Simulation summary

| Crystal | Space group | Case | expt. | Method | Remark | Result |
|---|---|---|---|---|---|---|
| Sn2CuAu3Ag5 | #8 | - | - | WC | doubtful: it includes the strain energy of another functional's geometry | ΔE_mix vs. C2/m Au8CuSn2 and C2/m Ag8CuSn2 25.53 meV per atom |
| chalcopyrite silver thioaluminate | - | B_Al defect, 1 in 10 | undoped AgAlS2 (I-42d): band gap = 3.13 eV (single crystal, room-temperature gap) | HSE | - | calculated largest spacing between adjacent energy levels near the Fermi level 3.156 eV; calculated highest occupied to lowest unoccupied eigenvalue gap 3.156 eV |
| Zn6S5Te(100) surface | #5 | 17.4 Å film | - | DFT-LDA | - | electron affinity (EA) 4.2 eV |
| Ni5Pd | #187 | - | - | MACE-MPA-0 (machine-learned potential) | without LO-TO splitting | maximum zone-center phonon frequency (no LO-TO splitting) 277 cm-1 |
| GeSiC | #1 | - | - | HSE | - | density of states within about 0.4 eV of the Fermi energy 0.113 states/eV per atom |
| 6R-TaSe2 | R3m | Re substituting for Ta (site 2 of 2), 1 in 8 | - | r²SCAN-L | doubtful: it includes the strain energy of another functional's geometry | ΔE_sub 1.0 eV |
| AlGa6InN8 | #156 | Vac_N^× defect (site 7 of 8), 48-atom cell, from the pure elements | - | HSE | doubtful: it includes the strain energy of another functional's geometry | E_form 4.3 eV |
| Mg3Ga | Pmmn | - | - | r²SCAN | - | cell length a 4.815 Å; b 6.059 Å; c-axis length 5.518 Å |
| BaSrMgIn | F-43m | - | - | MACE-MPA-0 (machine-learned potential) | without LO-TO splitting | maximum zone-center phonon frequency (no LO-TO splitting) 143 cm-1 |
| GaCsS3 | #14 | Ge_Ga defect, 1 in 8 | - | GGA-PBEsol | - | ΔE_sub 1.9 eV |
| Sn3GeSi2 | #8 | - | - | GGA-PBEsol | - | isotropic aggregate VS 2.647 km s⁻¹; θD from the mean sound velocity 290.7 K |
| AuPd5(100) surface | #12 | 9.0 Å film | - | r²SCAN | - | calculated energy gap 0.0 eV |